Simulation summary

1. Si₂N₂O [Cmc2₁], +2% biaxial strain parallel to (001): DFT (LDA) (remark: without LO-TO splitting) highest Γ-point phonon frequency 1037 cm⁻¹
2. chalcopyrite CdGeAs₂, +0.75% biaxial strain parallel to (001): DFT (r2SCAN) volume 25.5 A^3/atom
3. ordered Ba₀.₅Sr₀.₅RuO₃ [P4/mmm], +2% [110] uniaxial strain: DFT-PBE magnetic moment per atom 0.38 μB per atom
4. cobalt nickel silicide CoNi₃Si₈ [Pm3̄m], +1.5% biaxial strain parallel to (001): MACE-MPA-0 (machine-learned potential) volume 13.4 A^3/atom
5. Al₆Sb₅Bi [P4̄m2]: DFT-PBE (remark: without LO-TO splitting) highest Γ-point phonon frequency 324 cm⁻¹
6. h-MgO, pressurized to 16 GPa: DFT (LDA) (remark: without LO-TO splitting) highest Γ-point phonon frequency 639 cm⁻¹ [expt.: MgO (rocksalt, Fm-3m) at ambient pressure: highest zone-centre phonon 396.5 cm⁻¹ (single crystal, 295 K, infrared reflectance)]
7. TiBi2FeO6 [C2/m]: DFT-PBEsol (remark: doubtful) magnetic moment per atom 0.15 μB per atom
8. scandium indium yttrium nitride Sc₂InYN₄ [Cmmm]: DFT-PBE average electron effective mass 0.30 m0
9. PtPdSe2S2 [P21], +3% uniaxial strain along [100]: DFT-PBE calculated E_g 0.00 eV
10. barium zirconium tin oxide Ba₂ZrSnO₆ [P4/mmm], -0.5% [100] uniaxial strain: rSCAN volume 14.4 A^3/atom
11. niobium selenide Nb₂Se₅ [I4/mmm]: SevenNet-0 (machine-learned potential) single-crystal elastic constant C44 7.36 GPa, isotropic Poisson ratio (VRH) 0.365, speed of sound (longitudinal, polycrystalline) 4.547 km/s, polycrystalline shear wave velocity 2.098 km/s, θ_D from the mean sound velocity 204.2 K
12. nickel boride NiB [P6₃/mmc], +1% biaxial strain parallel to (0001): DFT-PBEsol volume 8.4 A^3/atom [expt.: unstrained NiB (Cmcm): volume 8.02 Å³/atom (diffraction)]
13. Sc₂Ge₂Te₅ [P3̄m1], P3̄m1 ordered phase, 0% dissimilar pairs: rev-vdW-DF2 E_f -0.63 eV/atom
14. calcium scandium vanadium oxide Ca₂ScVO₆ [I4/m], +2% biaxial strain parallel to (001): DFT (LDA) calculated E_g 1.59 eV
15. ε-TaN [P6̄2m]: DFT-PBEsol unit cell dimension a 5.185 Å, unit cell dimension c 2.897 Å, ρ_calc 14.40 g cm⁻³, mean nearest-neighbour (NN) spacing 2.078 Å, distance from tantalum to the closest atom in its first coordination shell 2.039 Å, d_max from Ta to its first coordination shell 2.155 Å [expt.: a = 5.191, c = 2.906 Å (ε, hexagonal), density 14.1 g/cm³ (hexagonal, directly measured, not X-ray density)]
16. lithium yttrium zinc phosphide LiYZn₆P₅ [I4mm], pressurized to 0.5 GPa: DFT (LDA) volume 16.6 A^3/atom
17. ordered W₀.₅Mo₀.₅GeSi [Amm2]: DFT-PBE (remark: doubtful) DOS near E_F (about ±0.2 eV) 0.152 states/eV per atom
18. CdI2-type PtSe₂, -1.5% biaxial strain parallel to (0001): DFT (r2SCAN) calculated E_g 0.00 eV [expt.: PtSe2 (1T, P-3m1): band gap 0.62 eV (film, bilayer, scanning tunneling spectroscopy)]
19. Gd-Ru-Zn compound Gd₅Ru₃Zn₂ [I2₁3]: PBE+U largest single-site spin moment (m_max) 6.960 Bohr magnetons
20. nickel indium bismuth antimonide Ni₆In₂BiSb [Pmm2]: MACE-MPA-0 (machine-learned potential) E_f -0.04 eV/atom
21. Mn-Fe-Ni compound MnFeNi₂ [P4/mmm], -3% biaxial strain parallel to (001): DFT-PBE calculated E_g 0.00 eV
22. vanadium cobalt nickel silicide VCo₄Ni₃Si₄ [Pm]: DFT-PBE DOS near E_F (about ±0.4 eV) 0.854 states/eV per atom
23. MnCdSSe [P3m1], ferromagnetic: DFT-PBE E_f -0.53 eV/atom
24. 1T-SnSSe, under biaxial strain of +1% in the (0001) plane, other dimensions fixed: hybrid DFT (HSE06) calculated E_g 1.35 eV [expt.: SnSSe (alloy, P-3m1): band gap 1.59 eV (nanostructure, diffuse reflectance)]